DFT results

1. Sr6PbO8 (Fm-3m): r2SCAN meta-GGA m_h* (harmonic average over directions) 4.221 m0
2. tetragonal YMg2Si2 (#123), +1.6% isotropic strain within the (001) plane: HSEsol (remark: without LO-TO splitting) top zone-centre optical mode 489 1/cm
3. GaB4As4Sb (Imm2): HSE06 hybrid DFT theoretical lowest direct bandgap 0.717 eV, m_h* (harmonic average over directions) 0.230 m0
4. rhombohedral Ga4InAs2Sb3 (#160), uniaxial strain ε = -1.5% along [0001]: HSE06 hybrid DFT mean atomic volume 27.4 Å^3/atom
5. LaRhZnGe2 (I-4m2): SCAN+rVV10 (remark: doubtful: it includes the strain energy of another functional's geometry) E_f -0.79 eV atom⁻¹
6. cubic Co4NiTa (#216): DFT-LDA (remark: doubtful: it includes the strain energy of another functional's geometry) E_f -0.10 eV atom⁻¹
7. trigonal silver fulminate (AgNCO): r²SCAN+D3(BJ)-ATM mean atomic volume 16.2 Å^3/atom; vs experiment: volume = 16.27 Å³/atom (diffraction)
8. monoclinic La4TeSe3At4 (#8): rVV10 (remark: without LO-TO splitting) top zone-centre optical mode 169 1/cm